Simulation summary

Within HSE06 with spin–orbit coupling, holes in HfPN3 in C2/c, monoclinic is found to have a Seebeck coefficient at 900 K (doping 1e+18 per cm³) of 712 μV/K, a Seebeck coefficient at 900 K (doping 1e+19 per cm³) of 514 μV/K, a Seebeck coefficient at 900 K (doping 1e+20 per cm³) of 319 μV/K and a Seebeck coefficient at 900 K (doping 1e+21 per cm³) of 145 μV/K.

Within r²SCAN, rutile NbO2 is found to have a volume of 12 Å³/atom. In the lab, NbO2 (I41/a) shows a volume of 11.72 Å³/atom (diffraction).